DFT results

WZn2O4 (C2/c, no. 15) was studied in strained cells' stresses (r2SCAN+U), where its longitudinal modulus, as AMSET was given it equals 153 GPa. Bi2CaNa4 (P2_1/m, no. 11) was studied in HSE06+D3, where its calculated least direct gap equals 0.66 eV, its density equals 4.76 g/cm³ and its energy above competing phases equals 32 meV/atom. As measured, InS (Pnnm) has a smallest direct gap of 2.58 eV (orthorhombic, single crystal, 10 K, optical absorption). orthorhombic InS was studied in r2SCAN+rVV10, where its calculated least direct gap equals 2.01 eV. Within r2SCAN+rVV10, Ti2W (P-3m1) is found to have a largest atomic moment of 0.43 μB, a magnetisation of 0.00 T, a size of the spin polarisation at Fermi level of 0.00 % and a lead of parallel spins over the best other order of -9 meV per magnetic atom. RbTe2O6 (C2/m, no. 12) was studied in DFT-r2SCAN, where its energy of formation equals -1.30 eV/atom. HgMg2Bi2CaNa6O12 (P2, no. 3) was studied in DFT-r2SCAN, where its density equals 5.73 g/cm³ and its cohesive energy equals 3.93 eV/atom. Within DFT-r2SCAN, Sc4CN3 (Pm-3m) is found to have a shear modulus of 141 GPa and a Young's modulus of 341 GPa. Within r2SCAN, with independent particles, DyNi2B2C (I4/mmm) is found to have a film's extinction coefficient k at 193 nm of 1.45 and a film's refractive index n at 193 nm of 1.78.